Benchmark for stannite Cu2MnSnS4 (I-42m)

Density. Calculations give 4.44 g/cm³ with r²SCAN+rVV10, 4.31 g/cm³ with r²SCAN+U, 4.542 g/cm³ with PBEsol, 4.305 g/cm³ with PBE and 4.38 g/cm³ with r²SCAN. Measurements give 4.343 g/cm³ (tetragonal, X-ray density) and 4.38 g/cm³ (tetragonal).

Lattice constant c. Calculations give 10.69 Å with PBEsol, 10.89 Å with PBE and 10.8 Å with r²SCAN. Experiment gives 10.806 Å (single crystal, 300 K, single-crystal neutron diffraction) and 10.807 Å (polycrystal).

Curie-Weiss temperature. Calculations give -55 K with r²SCAN. In the lab it is -25 K (for Mn, from the magnetic susceptibility, on a single crystal).